DFT results

When the (010) surface of In5P2As2Sb in Cm (8.6 Å film) is calculated with HSE06, the theoretical VBM–CBM gap is 1.61 eV.
We ran HSE06 on a neutral Hf-on-Co antisite in HfCoIn5 in P4/mmm (28-atom cell) and found that its mean density of states in a window of roughly ±0.4 eV centred on E_F is 0.398 states/eV per atom.
We ran PBEsol+DMFT on a (001) slab of Pt₆Ni₅P in Immm, No. 71 (5.7 Å thin film) and found that its theoretical VBM–CBM gap is 0.00 eV.
When SnCSi₈ in Cm, No. 8 is calculated with PET-MAD-S 1.6 (machine-learned potential), the S-wave velocity of the polycrystalline material is 4.292 km s⁻¹ and the Debye temperature from elastic wave velocities is 531.9 K.
When neutral Cᵢ in TiFe₃Al₂ in P4/mmm, No. 123 (24 atoms/cell) is calculated with PBEsol, the maximum host-atom displacement is 0.228 Å.
We ran HSE06 on FeAl in Pm-3m and found that its mean density of states in a window of roughly ±0.4 eV centred on E_F is 0.761 states/eV per atom, its spin polarisation near the Fermi level is -83.73 % and its highest spin moment of any atom is 1.000 μB. When it is measured, the ordered moment is 0 μB (for Fe).
When Li substituting for Cu in delafossite YCuO2 in R-3m (1 in 13) is calculated with DD-RSH-CAM, the theoretical widest band gap in the vicinity of the Fermi level is 5.117 eV and the theoretical energy of the lowest unoccupied state relative to the highest occupied state is 5.117 eV. Measurements on undoped YCuO2 (phase not stated) find an optical gap of 3.5 eV.
We ran HSE06+D3 on a two-dimensional (2D) nanosheet of Cu₂ZrS₃ in P2₁/m, No. 11 (1-layer slab) and found that its conduction band minimum below the vacuum level is 4.40 eV.
When MgInGa4O8 in F-43m is calculated with PBEsol, the mean density of states in a window of roughly ±0.4 eV centred on E_F is 0.091 states/eV per atom and the mixing enthalpy with respect to F4̄3m MgGa₅O₈ and F4̄3m MgIn₅O₈ is -2.375 meV per atom.
We ran HISS+SOC on a (010) slab of ordered InP₀.₅Sb₀.₅ in Cm, No. 8 (6.6 Å thin film) and found that its ionization potential (IP) is 5.42 eV.
We ran r2SCAN+D3(BJ)-ATM on V2Ti2O7 in C2/m and found that its theoretical VBM–CBM gap is 0.55 eV.
We ran HSEsol on a sheet of RhAlCl6 and found that its theoretical widest band gap in the vicinity of the Fermi level is 3.675 eV and its theoretical energy of the lowest unoccupied state relative to the highest occupied state is 3.675 eV.
When Zn_Ga (site 1 of 3) in In₃Ga₃As₂Sb₄ in Pmm2, No. 25 (sublattice concentration 1/6) is calculated with HSE06 (remark: doubtful: it includes the strain energy of another functional's geometry), the substitution energy is 0.60 eV.
We ran LC-ωPBE on Mo_Ga (site 2 of 2) in CaGa₄O₇ in C2/c, No. 15 (sublattice concentration 1/16) (remark: doubtful) and found that its theoretical widest band gap in the vicinity of the Fermi level is 6.614 eV.
When neutral v_Si (site 4 of 5) in Si₅C₇ in Pm, No. 6 (24 atoms/cell) is calculated with r2SCAN (remark: doubtful: the result may have an error that comes from the set-up or the analysis), the average outward displacement of the defect's nearest neighbors is 0.378 Å.
When Cl_Se (site 1 of 4) in YPSe₄ in P1̄, No. 2 (sublattice concentration 1/16) is calculated with r2SCAN+D3(BJ), the total spin magnetic moment of the cell is 1 μB and the highest spin moment of any atom is 0.249 μB.
We ran PET-OMat-S (machine-learned potential) on MnBiO4 in Cmmm and found that its V/N is 12.6 A^3/atom.
When a (110) slab of Ti₂TaIr in P4/mmm, No. 123 (6.5 Å thin film) is calculated with LDA, the vacuum work function is 4.58 eV.
We ran sX-LDA on NpSeO₅ in P2₁/m, No. 11 and found that its theoretical VBM–CBM gap is 2.36 eV.
We ran HSE06 on Pt₇Ag₅ in C2/m, No. 12 and found that its mean density of states in a window of roughly ±0.4 eV centred on E_F is 0.449 states/eV per atom.
We ran EV93 on a (010) slab of In₂B₂As₃Sb in Cm, No. 8 (9.3 Å thin film) and found that its theoretical VBM–CBM gap is 0.32 eV.
We ran HSE06 on the (11-20) surface of AgCrTe2 in R-3m (5.9 Å film) (remark: doubtful: it includes the strain energy of another functional's geometry) and found that its surface energy per unit area is 0.47 J m-2.
When a (010) slab of Na₂US₃ in C2/m, No. 12 (11.9 Å thin film) is calculated with PBEsol, the surface energy per unit area is 1.09 J m-2.
We ran LDA on a (112̄0) slab of ordered In₀.₆Ga₀.₄P₀.₄Sb₀.₆ in R3m, No. 160 (4.3 Å thin film) and found that its theoretical direct band gap is 1.568 eV.